PBE0 gives thortveitite-type In2Si2O7 a calculated minimum direct band gap of 5.56 eV, a calculated E_gap with SO coupling of 5.49 eV, a density ρ of 5.02 g cm⁻³ and an energy relative to competing phases of -13 meV per atom. Experiment gives it a density of 5112 kg/m³.
r2SCAN+U with independent particles and r2SCAN+U's gap gives the potassium gadolinium copper oxide KGdCuO3 [C2/m, #12] a spread of the absorption onset energy E_onset between polarisations of 1.00 eV, an electronic contribution to the relative permittivity at the independent-particle level of 4.97, an optical absorption coefficient α at 589 nm of 27.55 per μm and a maximum theoretical power conversion efficiency (PCE) of a solar absorber layer 50 nm thick of 16.9 %.
r2SCAN predicts that orthorhombic SrGe2 has a static εr of 21.
HSE06 predicts that the potassium silicide KSi [I4_1/acd, #142] has a calculated minimum direct band gap of 1.96 eV.
r2SCAN+D4 gives Y2SiI2 [R-3m, #166] a density ρ of 4.66 g cm⁻³ and an energy relative to competing phases of -32 meV per atom.
HSE06 predicts that BaGa2Te2Se2 [Cccm, #66] has a ΔEf of -1.1 eV per atom.
HSE06 predicts that KYGeS4 [P2_1, #4] has a calculated minimum direct band gap of 3.56 eV, a calculated E_gap with SO coupling of 3.55 eV, a density ρ of 3.00 g cm⁻³ and an energy relative to competing phases of -14 meV per atom. In the lab, KYGeS4 (P21) shows a band gap of 3.15 eV.
r2SCAN predicts that TiCo7 [Fm-3m] has a magnetic moment per atom of 1.3 μB per atom.
r2SCAN+U+rVV10 gives MnVO4 [Cmcm] a magnetic moment per atom of 0.0 μB per atom.
derived from displacements and Berry phases for the dielectric response (r2SCAN+U) predicts that the chromium tantalum oxide CrTaO4 [I4_1md, #109] has a frequency of the softest polar mode of 113 cm⁻¹.
r2SCAN predicts that TiTa2C3 [Immm] has a ΔEf of -0.8 eV per atom.
r2SCAN+D4 predicts that Sb2AsSe2 [C2/m, #12] has a lattice thermal conductivity along the most conductive direction at 300 K (BTE, r2SCAN) of 3.51 W/m-K.
r2SCAN+rVV10 predicts that RbBi4Se7 [C2/m] has a cell volume per atom of 33 A^3/atom.
r2SCAN+U gives RaCu(AsO4)F [P2_12_12_1, #19] a ΔEf of -2.1 eV per atom.
r2SCAN with the gap of G0W0 from r2SCAN, with independent particles predicts that cubic Pb2ScTaO6 [Fm-3m, #225] (gap: G0W0) has a highest principal refractive index n_max (λ → ∞) of 2.39 and an effective single-oscillator energy of 7.3 eV.
r2SCAN predicts that the (010) surface plane of CaGeN [C2/m, #12] has an E_surf of 0.6 J/m^2.
r2SCAN+rVV10 predicts that ordered Sn0.25Si0.75 [P-4m2, #115] has a density ρ of 3.62 g cm⁻³, an energy relative to competing phases of 122 meV per atom and an atomization energy per atom of 4.36 eV per atom.
r2SCAN+rVV10 predicts that In5SnSb3Te [C222_1, #20] has a bulk elastic modulus of 43 GPa.
r2SCAN gives the rhenium aluminum germanide ReAlGe [P4/nmm, #129] a ΔEf of -0.2 eV per atom.
HSE06 gives Li2CrF6 [P42/mnm] a HSE06 maximum zone-center phonon frequency without the non-analytical term correction of 717 cm⁻¹, a HSE06 IIR of the most intense line of 1115 km/mol per formula unit, a volume-normalised total infrared band strength at the HSE06 level of 38.27 km/mol per Å³, a fraction of the total IR intensity in the strongest line (HSE06) of 31 % and a HSE06 frequency of the most intense IR mode of 570 cm⁻¹.
rev-vdW-DF2 predicts that Dy2(CN2)3 [C2/m, #12] has a cell volume per atom of 13 A^3/atom.
r2SCAN+rVV10 predicts that intermetallic CaGa [Cmcm, #63] has a ΔEf of -0.5 eV per atom.
HSE06 predicts that the yttrium ruthenium oxide Y6RuO12 [R-3, #148] has a calculated band gap of 1.1 eV.
AMSET without the carriers' screening of phonons (r2SCAN's bands fitted to HSE06's, with spin-orbit coupling) predicts that the barium hydride BaH2 [Pnma, #62] has a ratio of POP to total scattering rate for holes in the pristine crystal at T = 900 K of 90 %, a ratio of the maximum p-type power factor along the best axis to the worst-axis power factor at the same carrier concentration (AMSET, 900 K) of 3.4, a peak thermoelectric power factor (PF) for holes along the most favorable axis calculated with AMSET at 900 K of 6.0 μW/(cm K²), an AMSET-predicted p-type electrical conductivity at a carrier density of 10¹⁹ cm⁻³ and T = 900 K of 4 S/cm and a hole drift mobility μ computed using AMSET at a carrier density of 10¹⁹ cm⁻³ and 900 K of 2 cm² V⁻¹ s⁻¹.